Computed values

Ta2O5 (#55) was studied in DFT (PBEsol), where its hole conductivity effective mass (directional harmonic mean) equals 4.913 m_0.
GeTi2O6 (#21) (with the lattice vectors of GeHf2O6) was studied in PBE+U (remark: doubtful), where its hole conductivity effective mass (directional harmonic mean) equals 2.772 m_0.
GeSi3O8 (#5) (ε_biax = -2.4% in the (001) plane) was studied in SCAN, where its hole conductivity effective mass (directional harmonic mean) equals 2.393 m_0.
ZnSiO3 (#72) was studied in GLLB-SC, where its hole conductivity effective mass (directional harmonic mean) equals 1.687 m_0.
baddeleyite-type HfO2 (ε_biax = -2% in the (001) plane) was studied in DFT (PBE) (remark: doubtful), where its hole conductivity effective mass (directional harmonic mean) equals 2.936 m_0.
Ge3Si3N8 (#5) was studied in GLLB-SC (remark: doubtful), where its hole conductivity effective mass (directional harmonic mean) equals 1.528 m_0.
In2Al3P2As3 (#160) ((11-20)-plane biaxial strain: -1.5%, cell clamped out of plane) was studied in DFT (PBEsol), where its hole conductivity effective mass (directional harmonic mean) equals 0.237 m_0, its elastic strain energy equals 5.832 meV atom⁻¹ and its ⟨σ∥⟩ (tension positive) equals -2.661 GPa.
A sheet of Sn3GeS8 was studied in PW91, where its hole conductivity effective mass (directional harmonic mean) equals 0.425 m_0.
Y2GeSnO7 (Cm) (-2.25% biaxial strain in the (010) plane, other dimensions held) was studied in DFT (PBE) (remark: doubtful), where its hole conductivity effective mass (directional harmonic mean) equals 3.518 m_0.
Within rev-vdW-DF2, W2SSe2Te (Cm) is found to have a hole conductivity effective mass (directional harmonic mean) of 0.995 m_0.
Within DFT (PBEsol), 24R-ZnS (R3m) (-1% uniaxial strain along [0001]) is found to have a hole conductivity effective mass (directional harmonic mean) of 0.389 m_0, an elastic strain energy of 0.807 meV atom⁻¹ and an applied uniaxial stress (σ > 0 for tension) of -1.186 GPa. In the lab, unstrained ZnS (phase not stated) shows a hole mass of 0.59 m_e.
Within r2SCAN meta-GGA, K2BiNbO6 (#225) (remark: doubtful) is found to have a hole conductivity effective mass (directional harmonic mean) of 1.466 m_0.
Ge2Si3 (Imm2) (-0.5% uniaxial strain along [001]) was studied in DFT (PBEsol) (remark: doubtful: the gap is so narrow that the bands may be inverted), where its hole conductivity effective mass (directional harmonic mean) equals 0.166 m_0.
HfSnSe4 (#164) (ε_biax = -0.8% in the (0001) plane) was studied in PBE+D3(BJ) (remark: doubtful: the gap is so narrow that the bands may be inverted), where its hole conductivity effective mass (directional harmonic mean) equals 0.267 m_0.
Within r2SCAN meta-GGA, SrCaPt3O8 (#160) is found to have a hole conductivity effective mass (directional harmonic mean) of 2.584 m_0.
Cd3ZnTe2Se2 (#38) (uniaxial strain ∥ [001]: -2.4%) was studied in GLLB-SC, where its hole conductivity effective mass (directional harmonic mean) equals 0.218 m_0.
CaSrTi2O6 (#123) was studied in r2SCAN meta-GGA (remark: doubtful), where its hole conductivity effective mass (directional harmonic mean) equals 1.155 m_0.
AlGaP2S8 (#5) was studied in DFT (PBEsol), where its hole conductivity effective mass (directional harmonic mean) equals 0.692 m_0, its G_Hill equals 16.92 GPa, its Young's modulus E in the Hill approximation equals 40.81 GPa, its polycrystalline Poisson's ratio ν (Hill average) equals 0.206 and its vL (polycrystal) equals 4.157 km/s.
Hf2Pt2S7Se (#8) was studied in DFT (PBEsol), where its hole conductivity effective mass (directional harmonic mean) equals 1.158 m_0.
Within DFT (PBEsol), SnSiO4 (#3) (remark: doubtful) is found to have a hole conductivity effective mass (directional harmonic mean) of 5.039 m_0.
Within DFT (PBE), Pb5SSeTe3 (I4mm) is found to have a hole conductivity effective mass (directional harmonic mean) of 0.160 m_0.
CsLaMoO5 (#129) (under an applied pressure of 6 GPa) was studied in DFT (PBE) (remark: doubtful), where its hole conductivity effective mass (directional harmonic mean) equals 2.670 m_0.
Within GFN1-xTB (tight binding), TiSi4C5 (#156) is found to have a hole conductivity effective mass (directional harmonic mean) of 1.238 m_0, a G_Hill of 98.18 GPa, a Young's modulus E in the Hill approximation of 251.7 GPa, a C11 of 368.3 GPa and a C12 of 128.9 GPa.
Within DFT (PBEsol), CdGa2S4 (Fd-3m) is found to have a hole conductivity effective mass (directional harmonic mean) of 0.664 m_0. Experimentally, CdGa2S4 (I-4) has a hole mass of 0.59 m_e (single crystal, 10 K, analysis of measured exciton spectra).
LaNbO4 (#26) was studied in DFT (PBE), where its hole conductivity effective mass (directional harmonic mean) equals 1.349 m_0.
Hf2SnSiO8 (#119) (ε_biax = +3% in the (001) plane) was studied in DFT-LDA, where its hole conductivity effective mass (directional harmonic mean) equals 2.843 m_0, its elastic strain energy equals 23.55 meV atom⁻¹ and its ⟨σ∥⟩ (tension positive) equals 10.18 GPa.
Y3AlO6 (#146) was studied in DFT (PBE) (remark: doubtful), where its hole conductivity effective mass (directional harmonic mean) equals 2.245 m_0.
Within PBE+D3(BJ), MgInS2I (#10) (remark: doubtful) is found to have a hole conductivity effective mass (directional harmonic mean) of 0.799 m_0.
Ba3ZrSn2O9 (#65) was studied in DFT (PBEsol) (remark: doubtful), where its hole conductivity effective mass (directional harmonic mean) equals 1.092 m_0.
Within DFT (PBEsol), Cu3In2AlO6 (P-3m1) (-1% biaxial strain in the (10-10) plane) (remark: doubtful) is found to have a hole conductivity effective mass (directional harmonic mean) of 2.314 m_0.
Within rev-vdW-DF2, Sn2O3H2 (#148) (remark: doubtful: the cells may differ in a second way, such as a distortion that only some of them made, so their differences needn't come from the stated change) is found to have a hole conductivity effective mass (directional harmonic mean) of 1.534 m_0.
Within DFT-LDA, HfZrSn2O8 (#82) is found to have a hole conductivity effective mass (directional harmonic mean) of 1.832 m_0.